{"formula": "Ca5SSe4", "sg": "Immm", "xc": "PBEsol", "wavenumber of the lowest-lying optical phonon at the Brillouin zone centre (negative if imaginary) [cm⁻¹]": 78.66, "relative permittivity εr (electronic contribution, averaged over directions)": 5.718, "mean phonon thermal conductivity κph at a temperature of 300 K [W m⁻¹ K⁻¹]": 9.582, "orientation-averaged phonon thermal conductivity at room temperature for isotopically pure material [W m⁻¹ K⁻¹]": 10.05, "direction-averaged n(0)": 2.391}
{"formula": "SnGe", "sg": "P-6m2", "case": "-0.75% uniaxial strain along [0001]", "xc": "PBEsol", "electronic DOS in a window of about ±0.2 eV centered on the Fermi energy [states/eV per atom]": 0.050, "strain energy [meV atom⁻¹]": 0.557, "uniaxial stress σ (positive in tension) [GPa]": -0.840}
{"formula": "Zr2TaRu6Zn3", "sg": "Cmmm", "xc": "mBEEF", "electronic DOS in a window of about ±0.4 eV centered on the Fermi energy [states/eV per atom]": 0.750}
{"formula": "Ba2LaNbO6", "sg": "I4/m", "xc": "PBEsol", "average volume per atom [A^3/atom]": 15.8, "observed": "Ba2LaNbO6 (C2/m): volume 16.10 Å³/atom (diffraction)"}
{"formula": "ruthenium metal (Ru)", "case": "+3% uniaxial strain along [0001]", "xc": "HSE06", "remark": "doubtful", "strain energy [meV atom⁻¹]": 23.12}
{"formula": "Sc5Al2N7", "sg": "R-3m", "xc": "PBEsol", "E_f [eV per atom]": -1.81}
{"formula": "Ga4AlSb5", "sg": "I-4", "xc": "PBEsol", "remark": "without LO-TO splitting", "highest optical phonon frequency at Γ [cm⁻¹]": 301}
{"formula": "Be2Ge2PBi3", "sg": "C2", "xc": "PET-OMat-S (machine-learned potential)", "average volume per atom [A^3/atom]": 25.8}